Computed values

## Ni6ZnIn [P4/mmm]
DFT (r2SCAN) results
real dielectric function ε1(633 nm): -13
imaginary part of the relative permittivity at 633 nm: 21

## Sr2CaSbN [P4/mmm]
r2SCAN+rVV10 results
⟨q_Bader⟩(Sr): 1.37 e
⟨q_Bader⟩(Ca): 1.39 e
⟨q_Bader⟩(Sb): -2.08 e
⟨q_Bader⟩(N): -2.04 e

## BaEu2Si3O10 [P2_1/m]
DFT (r2SCAN) results
Si–O nearest-neighbor distance: 1.61 angstrom
Eu–O nearest-neighbor distance: 2.24 angstrom
Ba–O nearest-neighbor distance: 2.70 angstrom

## BaZnTi2O6 [C2/c]
DFT (r2SCAN) results
⟨q_Bader⟩(Ba): 1.64 e
⟨q_Bader⟩(Zn): 1.35 e
⟨q_Bader⟩(Ti): 2.27 e
⟨q_Bader⟩(O): -1.25 e

## ScZnIn [P63mc]
DFT (r2SCAN) results
remark: metallic, and in good metals electrons carry most of the heat
K/G: 1.38
longitudinal elastic wave velocity (vl): 4.95 km s⁻¹
speed of sound (transverse waves): 3.00 km s⁻¹
Debye-averaged speed of sound: 3.32 km s⁻¹
Debye temperature θD: 364 K
κ_min: 0.83 W/m·K

## InPuSnBr6 [P-31c]
r2SCAN+rVV10 results
ΔHf: -1.25 eV/atom

## RhPd2Bi [P4/mmm]
DFT (r2SCAN) results
zz component of the Rh electric-field-gradient tensor in its principal axis system: -8.09 ×10²¹ V/m²
η of the EFG at Rh: 0.00
zz component of the Pd electric-field-gradient tensor in its principal axis system: -8.25 ×10²¹ V/m²
η of the EFG at Pd: 0.15
magnitude of the Pd quadrupole coupling constant: 132 MHz
highest NQR transition frequency for Pd: 39.3 MHz

## NbRh6Ga5 [Immm]
DFT (r2SCAN) results
average interband dielectric loss factor ε″ over the 800–2500 nm band: 27

## IrSb2 [Pnnm]
DFT (r2SCAN) results
11 component of the elastic stiffness tensor in Voigt notation: 191 GPa
12 component of the elastic stiffness tensor in Voigt notation: 84.6 GPa
13 component of the elastic stiffness tensor in Voigt notation: 130 GPa
22 component of the elastic stiffness tensor in Voigt notation: 292 GPa
23 component of the elastic stiffness tensor in Voigt notation: 59.4 GPa
33 component of the elastic stiffness tensor in Voigt notation: 146 GPa

## K2U2HfSe6 [C2/m]
r2SCAN+rVV10 results
orbital-resolved DOS at EF for U 6d (eV⁻¹ per U atom): 0.019
orbital-resolved DOS at EF for U 5f (eV⁻¹ per U atom): 0.19
orbital-resolved DOS at EF for Hf 5d (eV⁻¹ per Hf atom): 0.022
orbital-resolved DOS at EF for Se 4p (eV⁻¹ per Se atom): 0.010

## RbNaZn3O4 [Cm]
DFT (r2SCAN) results
magnitude of the Na quadrupole coupling constant: 5.49 MHz
highest NQR transition frequency for Na: 2.89 MHz

## Ra2InTaO6 [Fm-3m]
hybrid DFT (HSE06) results
calculated minimum direct energy gap: 5.67 eV
calculated band gap in the presence of spin-orbit coupling: 5.60 eV
calculated minimum vertical band gap in the presence of SOC: 5.65 eV

## Pd6ZnSb [P4/mmm]
DFT (r2SCAN) results
intraband plasma frequency: 3.78 eV
RMS Fermi velocity: 3.57 ×10⁵ m/s
resistivity–mean free path product (ρλ): 14.3 ×10⁻¹⁶ Ω m²
lowest plasma frequency ωp: 3.58 eV
plasma frequency along the direction where it is highest: 3.88 eV
best-axis ρλ: 13.6 ×10⁻¹⁶ Ω m²

## C12H9Cl4NO2 [P-1]
r2SCAN+rVV10 results
ΔHf: -0.24 eV/atom

## LuFe2O4 [P1]
r2SCAN+U results
volume per atom: 12.3 A^3/atom
experimental value: LuFe2O4 (R-3m): volume 12.34 Å³/atom (diffraction)

## Ca3Pd4P4 [Immm]
DFT (r2SCAN) results
K0: 103 GPa